compound & symmetry & theory & volume [Å³ per atom] & observed \\
\hline
Hf5TiC5 & C2/m & DFT-r2SCAN & 13.2 & - \\
Cu2GaAlO4 & P-3m1 & DFT-HSE06 & 10.5 & - \\
Sr2Cu(AsO4)2 & C2/m & r2SCAN+U & 15.4 & - \\
FeNiAs & Pm & DFT-r2SCAN & 12.8 & - \\
Cu2Se3 & Pmma & DFT-r2SCAN & 19.9 & - \\
Hf2(CN2)N2 & P-3m1 & DFT-HSE06 & 12.3 & - \\
Ba4Ge2Te5Se3 & P1 & r2SCAN+rVV10 & 34.8 & - \\
Ca3GeN & Pm-3m & DFT-r2SCAN & 22.0 & volume 21.53 Å³/atom (diffraction) \\
Ga2Al4O8(O2) & Pnnm & DFT-r2SCAN & 12.0 & - \\
AuTl2Bi & Cmcm & vdW-DF-cx & 27.9 & - \\
YScO2(O2) & Cm & DFT-r2SCAN & 11.7 & - \\
Ag2BeGeO4 & Pc & DFT-r2SCAN & 11.9 & - \\